Relaxed structures from a DFT study of Al on Zn's site in ZnTe (F-43m)

They can include metastable forms, forms that only their symmetry keeps from distorting, and reference structures, such as a clean host or a free molecule. Many lattices were held, and may come from another functional.

A supercell with the defect (1 Al, 32 Te and 31 Zn atoms, charge +1), relaxed in r2SCAN:
64
Lattice="0 12.228 0 -12.228 0 0 0 0 12.228" pbc="T T T"
Zn -3.083 3.076 0.037
Zn -6.116 6.113 0.002
Zn -0.001 6.111 0.002
Zn -9.153 9.148 0.037
Zn -6.116 12.226 0.003
Al -0.003 12.226 0.001
Te -10.699 1.529 1.525
Te -4.594 1.531 1.528
Te -7.644 4.584 1.527
Te -1.528 4.596 1.526
Te -10.698 7.636 1.528
Te -4.58 7.648 1.528
Te -7.632 10.701 1.527
Te -1.527 10.702 1.525
Zn -3.081 0.033 3.081
Zn -6.118 3.061 3.064
Zn -0.038 3.075 3.08
Zn -9.169 6.111 3.064
Zn -3.063 6.113 3.064
Zn -12.196 9.148 3.081
Zn -6.115 9.164 3.064
Zn -9.152 12.191 3.081
Te -7.644 1.531 4.58
Te -1.528 1.53 4.593
Te -10.697 4.583 4.579
Te -4.584 4.588 4.584
Te -7.64 7.643 4.585
Te -1.528 7.647 4.58
Te -10.697 10.701 4.593
Te -4.581 10.7 4.58
Zn -9.168 3.061 6.114
Zn -3.063 3.061 6.118
Zn -6.115 6.112 6.116
Zn -0.001 6.112 6.116
Zn -9.168 9.164 6.117
Zn -3.064 9.164 6.114
Zn -6.115 12.226 6.116
Zn -0.001 12.227 6.116
Te -10.697 1.531 7.632
Te -4.58 1.532 7.644
Te -7.64 4.589 7.639
Te -1.527 4.584 7.644
Te -10.697 7.648 7.644
Te -4.584 7.643 7.64
Te -7.644 10.7 7.644
Te -1.528 10.701 7.63
Zn -0.04 9.147 9.149
Zn -9.152 0.032 9.152
Zn -12.196 3.076 9.152
Zn -6.115 3.06 9.168
Zn -9.168 6.114 9.168
Zn -3.063 6.11 9.168
Zn -6.118 9.163 9.168
Zn -3.083 12.189 9.151
Te -7.631 1.53 10.697
Te -1.528 1.529 10.698
Te -10.697 4.596 10.697
Te -4.581 4.584 10.696
Te -7.645 7.648 10.697
Te -1.527 7.634 10.697
Te -10.701 10.701 10.697
Te -4.594 10.7 10.697
Zn -9.15 3.076 12.195
Zn -3.081 9.147 12.194

A supercell with the defect (1 Al, 108 Te and 107 Zn atoms, charge +1), relaxed in r2SCAN:
216
Lattice="0 18.342 0 -18.342 0 0 0 0 18.342" pbc="T T T"
Zn -12.21 0 -0.002
Zn -6.139 0.001 0.001
Al -0.001 -0.001 -0.001
Zn -9.172 3.061 0
Zn -3.083 3.078 0.041
Zn -6.114 6.114 0.002
Zn -0.001 6.133 -0.001
Zn -15.282 9.17 0
Zn -9.171 9.171 0
Zn -3.06 9.171 0
Zn -12.228 12.228 0.003
Zn -6.114 12.228 -0.002
Zn 0 12.205 0.001
Zn -15.264 15.262 0.039
Zn -9.172 15.281 0.001
Te -16.816 1.526 1.526
Te -10.696 1.53 1.529
Te -4.602 1.528 1.529
Te -13.762 4.58 1.529
Te -7.644 4.587 1.527
Te -1.529 4.598 1.528
Te -16.812 7.646 1.529
Te -10.701 7.641 1.527
Te -4.586 7.643 1.528
Te -13.756 10.699 1.528
Te -7.641 10.701 1.528
Te -1.531 10.695 1.531
Te -16.814 13.742 1.529
Te -10.7 13.756 1.529
Te -4.58 13.762 1.53
Te -13.744 16.813 1.528
Te -7.647 16.811 1.531
Te -1.528 16.815 1.526
Zn -9.172 0 3.061
Zn -3.081 0.039 3.08
Zn -12.224 3.056 3.056
Zn -6.127 3.066 3.067
Zn -0.041 3.079 3.081
Zn -15.285 6.118 3.057
Zn -9.172 6.116 3.058
Zn -3.066 6.123 3.065
Zn -12.226 9.17 3.058
Zn -6.116 9.172 3.058
Zn 0 9.17 3.061
Zn -15.278 12.216 3.067
Zn -9.17 12.226 3.059
Zn -3.057 12.224 3.058
Zn -18.304 15.261 3.081
Zn -12.221 15.275 3.067
Zn -6.118 15.285 3.058
Zn -15.263 18.301 3.081
Te -13.762 1.529 4.579
Te -7.644 1.528 4.587
Te -1.53 1.528 4.6
Te -16.812 4.579 4.579
Te -10.701 4.585 4.584
Te -4.587 4.587 4.586
Te -13.757 7.641 4.584
Te -7.642 7.643 4.585
Te -1.528 7.642 4.586
Te -16.815 10.698 4.587
Te -10.699 10.7 4.585
Te -4.584 10.701 4.585
Te -13.757 13.754 4.587
Te -7.641 13.757 4.585
Te -1.53 13.762 4.58
Te -16.814 16.812 4.6
Te -10.7 16.813 4.586
Te -4.58 16.812 4.58
Zn -6.115 0.002 6.115
Zn -15.285 3.056 6.118
Zn -9.172 3.059 6.116
Zn -3.068 3.066 6.125
Zn -12.227 6.115 6.115
Zn -6.116 6.117 6.117
Zn -0.001 6.114 6.114
Zn -15.283 9.169 6.117
Zn -9.171 9.171 6.115
Zn -3.058 9.171 6.116
Zn -12.226 12.225 6.117
Zn -6.115 12.227 6.115
Zn 0.002 12.227 6.115
Zn -15.278 15.274 6.127
Zn -9.17 15.284 6.116
Zn -3.058 15.284 6.119
Zn -12.228 18.34 6.114
Zn -0.001 18.34 6.136
Te -16.812 1.53 7.645
Te -10.701 1.528 7.64
Te -4.587 1.528 7.643
Te -13.757 4.585 7.64
Te -7.642 4.586 7.642
Te -1.528 4.587 7.642
Te -16.814 7.641 7.64
Te -10.699 7.643 7.642
Te -4.585 7.643 7.643
Te -13.756 10.699 7.643
Te -7.642 10.7 7.642
Te -1.528 10.701 7.641
Te -16.815 13.754 7.644
Te -10.699 13.757 7.643
Te -4.585 13.757 7.642
Te -13.755 16.814 7.643
Te -7.641 16.814 7.641
Te -1.531 16.811 7.647
Zn -15.281 0 9.17
Zn -9.171 0 9.171
Zn -3.06 0 9.172
Zn -12.225 3.059 9.17
Zn -6.116 3.059 9.173
Zn 0 3.061 9.171
Zn -15.283 6.116 9.17
Zn -9.17 6.115 9.171
Zn -3.057 6.116 9.172
Zn -12.226 9.171 9.171
Zn -6.114 9.171 9.171
Zn 0.001 9.171 9.171
Zn -15.283 12.226 9.173
Zn -9.17 12.227 9.171
Zn -3.058 12.225 9.171
Zn -12.226 15.284 9.172
Zn -6.116 15.284 9.171
Zn 0 15.281 9.172
Te -13.755 1.528 10.698
Te -7.64 1.528 10.701
Te -1.53 1.531 10.695
Te -16.813 4.587 10.698
Te -10.699 4.586 10.699
Te -4.584 4.585 10.701
Te -13.756 7.643 10.699
Te -7.642 7.643 10.7
Te -1.527 7.641 10.701
Te -16.813 10.701 10.701
Te -10.699 10.7 10.7
Te -4.585 10.699 10.7
Te -13.757 13.758 10.701
Te -7.642 13.757 10.7
Te -1.527 13.755 10.699
Te -16.81 16.811 10.695
Te -10.701 16.815 10.701
Te -4.586 16.814 10.699
Zn -12.227 0.002 12.228
Zn -6.114 -0.002 12.228
Zn 0.001 0 12.205
Zn -15.275 3.067 12.216
Zn -9.169 3.059 12.226
Zn -3.056 3.057 12.224
Zn -18.339 6.114 12.228
Zn -12.225 6.117 12.225
Zn -6.114 6.115 12.227
Zn -15.283 9.172 12.226
Zn -9.171 9.171 12.227
Zn -3.057 9.17 12.226
Zn -12.227 12.227 12.228
Zn -6.116 12.226 12.226
Zn -0.001 12.228 12.228
Zn -15.284 15.285 12.225
Zn -9.172 15.284 12.226
Zn -3.065 15.276 12.217
Te -16.813 1.53 13.74
Te -1.529 16.814 13.741
Te -10.698 1.528 13.755
Te -4.579 1.53 13.762
Te -13.755 4.587 13.754
Te -7.64 4.585 13.757
Te -1.529 4.58 13.762
Te -16.813 7.643 13.755
Te -10.699 7.643 13.756
Te -4.584 7.642 13.757
Te -13.757 10.702 13.757
Te -7.642 10.7 13.757
Te -1.527 10.699 13.755
Te -16.812 13.763 13.762
Te -10.7 13.758 13.757
Te -4.585 13.755 13.755
Te -13.762 16.813 13.762
Te -7.643 16.814 13.755
Zn -15.264 0.039 15.261
Zn -9.171 0 15.282
Zn -18.305 3.078 15.262
Zn -12.217 3.067 15.274
Zn -6.117 3.058 15.285
Zn -15.275 6.124 15.275
Zn -9.17 6.116 15.284
Zn -3.056 6.118 15.285
Zn -12.226 9.172 15.284
Zn -6.115 9.17 15.284
Zn 0.001 9.171 15.282
Zn -15.285 12.225 15.286
Zn -9.172 12.226 15.284
Zn -3.065 12.216 15.276
Zn -12.224 15.285 15.285
Zn -6.125 15.274 15.275
Zn -0.043 15.261 15.261
Zn -3.084 18.299 15.262
Te -13.743 1.53 16.811
Te -7.647 1.532 16.811
Te -1.529 1.526 16.815
Te -16.813 4.599 16.812
Te -10.699 4.587 16.813
Te -4.579 4.58 16.812
Te -13.755 7.643 16.813
Te -7.64 7.641 16.814
Te -1.53 7.647 16.811
Te -16.811 10.696 16.811
Te -10.701 10.702 16.814
Te -4.586 10.699 16.814
Te -1.529 13.742 16.814
Te -13.762 13.763 16.813
Te -7.643 13.755 16.814
Te -16.817 16.815 16.814
Te -10.696 16.812 16.812
Te -4.603 16.813 16.814
Zn -15.263 3.079 18.303
Zn -12.228 6.114 18.34
Zn -3.082 15.261 18.302

A supercell with the defect (1 Al, 32 Te and 31 Zn atoms, charge +1), relaxed in HSE06 with r2SCAN's correction to the forces for the k-mesh:
64
Lattice="0 12.2754 0 -12.2754 0 0 0 0 12.2754" pbc="T T T"
Zn -3.092 3.088 0.039
Zn -6.139 6.136 0.002
Zn -0.001 6.136 0.001
Zn -9.188 9.185 0.038
Zn -6.138 12.274 0.002
Al -0.003 12.273 0.003
Te -10.749 1.526 1.524
Te -4.612 1.538 1.535
Te -7.676 4.6 1.533
Te -1.534 4.615 1.533
Te -10.738 7.664 1.534
Te -4.596 7.679 1.532
Te -7.661 10.742 1.533
Te -1.525 10.751 1.524
Zn -3.09 0.037 3.091
Zn -6.143 3.074 3.077
Zn -0.039 3.088 3.09
Zn -9.202 6.134 3.077
Zn -3.076 6.14 3.075
Zn -12.24 9.185 3.09
Zn -6.136 9.2 3.075
Zn -9.188 12.237 3.091
Te -7.676 1.536 4.598
Te -1.534 1.538 4.612
Te -10.739 4.6 4.597
Te -4.602 4.607 4.602
Te -7.669 7.673 4.602
Te -1.532 7.678 4.596
Te -10.738 10.742 4.611
Te -4.597 10.743 4.596
Zn -9.203 3.073 6.138
Zn -3.077 3.074 6.143
Zn -6.139 6.136 6.139
Zn -0.001 6.135 6.14
Zn -9.202 9.198 6.142
Zn -3.076 9.199 6.134
Zn -6.14 12.274 6.14
Zn -0.001 12.274 6.139
Te -10.739 1.536 7.662
Te -4.597 1.536 7.676
Te -7.67 4.606 7.669
Te -1.533 4.599 7.676
Te -10.739 7.678 7.675
Te -4.602 7.673 7.668
Te -7.677 10.743 7.676
Te -1.534 10.742 7.66
Zn -9.19 0.033 9.19
Zn -12.242 3.085 9.19
Zn -6.139 3.072 9.202
Zn -9.203 6.137 9.202
Zn -3.078 6.132 9.201
Zn -6.143 9.198 9.201
Zn -0.04 9.184 9.186
Zn -3.091 12.236 9.187
Te -7.662 1.536 10.739
Te -1.526 1.526 10.75
Te -10.739 4.613 10.739
Te -4.598 4.599 10.739
Te -7.676 7.678 10.739
Te -1.534 7.663 10.738
Te -10.751 10.75 10.749
Te -4.612 10.741 10.738
Zn -9.189 3.086 12.241
Zn -3.09 9.185 12.239

A supercell with the defect (1 Al, 32 Te and 31 Zn atoms, charge +1), relaxed in PBEsol with r2SCAN's correction to the forces for the k-mesh:
64
Lattice="0 12.1413 0 -12.1413 0 0 0 0 12.1413" pbc="T T T"
Zn -6.071 -0.001 0
Zn -3.059 3.055 0.037
Zn -6.073 6.069 0.001
Zn -0.001 6.069 0
Zn -9.087 9.083 0.037
Al -0.004 12.138 0.004
Te -10.613 1.528 1.525
Te -4.562 1.521 1.518
Te -7.589 4.553 1.517
Te -1.516 4.566 1.516
Te -10.621 7.579 1.517
Te -4.55 7.592 1.517
Te -7.576 10.626 1.515
Te -1.527 10.615 1.527
Zn -6.076 3.04 3.044
Zn -9.102 6.066 3.044
Zn -3.043 6.071 3.042
Zn -6.071 9.099 3.041
Zn -3.06 0.033 3.06
Zn -0.038 3.055 3.058
Zn -12.109 9.082 3.06
Zn -9.086 12.104 3.058
Te -7.589 1.52 4.549
Te -10.621 4.552 4.549
Te -1.518 7.591 4.55
Te -4.55 10.624 4.549
Te -1.518 1.521 4.562
Te -4.552 4.556 4.552
Te -7.585 7.59 4.552
Te -10.621 10.624 4.561
Zn -6.073 -0.001 6.073
Zn -0.001 -0.001 6.072
Zn -9.102 3.04 6.071
Zn -3.044 3.04 6.076
Zn -6.071 6.07 6.07
Zn -0.001 6.068 6.073
Zn -9.102 9.098 6.075
Zn -3.043 9.099 6.069
Te -10.62 1.521 7.577
Te -4.549 1.52 7.589
Te -7.584 4.557 7.584
Te -1.516 4.552 7.59
Te -10.621 7.593 7.589
Te -4.552 7.589 7.585
Te -7.59 10.625 7.589
Te -1.516 10.625 7.575
Zn -9.089 0.031 9.089
Zn -6.072 3.039 9.101
Zn -12.11 3.053 9.088
Zn -9.102 6.07 9.101
Zn -3.045 6.065 9.101
Zn -6.076 9.098 9.101
Zn -0.038 9.082 9.086
Zn -3.058 12.104 9.086
Te -7.577 1.52 10.62
Te -1.525 1.527 10.614
Te -10.62 4.564 10.62
Te -4.549 4.551 10.621
Te -7.59 7.592 10.621
Te -1.518 7.579 10.62
Te -10.615 10.616 10.614
Te -4.562 10.623 10.62
Zn -9.087 3.054 12.11
Zn -3.059 9.082 12.109
